Calculated properties

Zn$_3$CaO$_4$ [Amm2, No. 38] | r2SCAN meta-GGA | enthalpy of formation: -1.9 eV/atom
Co$_7$Ru [P4/mmm, No. 123] | DFT (PBEsol) | enthalpy of formation: 0.1 eV/atom
tetratantalum hafnium pentacarbide [Immm, No. 71], uniaxial strain ε = -0.5% along [001] | LAK | computed energy gap: 0.0 eV
AuPdSn2 [P-3m1] | AM05 | density of electronic states g(E) within roughly 0.2 eV on either side of the Fermi level: 0.390 states/eV per atom | Fermi-surface average of v$_F$: 8.899 10⁵ m/s
ordered Cd$_{0.5}$Zn$_{0.5}$O [R3m, No. 160], (0001)-plane biaxial strain: +1% | r²SCAN+rVV10 | computed E$_g$ (direct): 0.296 eV
lanthanum scandate [P3m1, No. 156], P = 3 GPa | r2SCAN meta-GGA | computed E$_g$ (direct): 4.268 eV [measured: LaScO3 (Pnma) at ambient pressure: band gap 6.0 eV (onset of optical conductivity)]
MgNa$_2$GeO$_4$ [C2/m, No. 12], (001)-plane biaxial strain: +1.5% | PET-OMAD-S (machine-learned potential) | atomic volume: 11 A^3/atom
CrLiSi$_2$O$_6$ [C2/c, No. 15] | r2SCAN meta-GGA | total magnetic moment per atom: 0.3 Bohr magnetons per atom
PbGe [F-43m], on the lattice of SnGe | PBE+SOC | computed energy gap: 0.0 eV
ordered Cd$_{0.6}$Zn$_{0.4}$S$_{0.6}$Se$_{0.4}$ [R3m, No. 160], uniaxial strain ε = -4.5% along [1-100] | PET-OMAD-S (machine-learned potential) | E$_{strained}$ − E$_{unstrained}$: 8.578 meV atom⁻¹ | applied uniaxial stress (σ > 0 for tension): -2.434 GPa
Mn$_2$Sr$_5$SbO$_{10}$ [I4/mmm, No. 139] | PBE+U | total magnetic moment per atom: 0.4 Bohr magnetons per atom
ordered MgS$_{0.5}$Se$_{0.5}$ [Pmn2$_1$, No. 31] | PET-OMAD-S (machine-learned potential) | atomic volume: 24 A^3/atom
Ti$_2$ZrN$_3$ [Immm, No. 71], (001)-plane biaxial strain: -2% | r2SCAN meta-GGA | computed energy gap: 0.0 eV
Cu3Au-type Zn$_3$Ti | DFT (PBEsol) | atomic volume: 14 A^3/atom [measured: volume 15.20 Å³/atom (diffraction)]
ZrGe2SiO8 [Pmmm] | r2SCAN meta-GGA | atomic volume: 10 A^3/atom
CsCl-type CoTi, uniaxial strain ε = -1.5% along [111] | DFT-LDA (remark: doubtful) | density of electronic states g(E) within roughly 0.2 eV on either side of the Fermi level: 1.295 states/eV per atom | Fermi-surface average of v$_F$: 3.392 10⁵ m/s | E$_{strained}$ − E$_{unstrained}$: 1.490 meV atom⁻¹ | applied uniaxial stress (σ > 0 for tension): -2.683 GPa